At the G0W0@r2SCAN level, wurtzite InP shows a minimum direct band gap Eg (G0W0 on r2SCAN) of 1.46 eV and a ΔEg (direct minus fundamental, G0W0 from r²SCAN) of 0.00 eV. In experiments on InP (P63mc), the band gap is 1.42 eV (nanostructure, 300 K, photoluminescence).
According to DFT-r2SCAN, alpha-TiNBr in Pmmn has a volume of 19.0 Å³ per atom. In the lab, it shows a volume of 18.26 Å³/atom (diffraction).
At the DFT-r2SCAN level, ReFeSi in Cmcm, No. 63 shows an incompressibility of 283 GPa.
According to DFT-HSE06, La2Al3I12Cl3 in R3, No. 146 has a theoretical minimum direct band gap of 3.81 eV.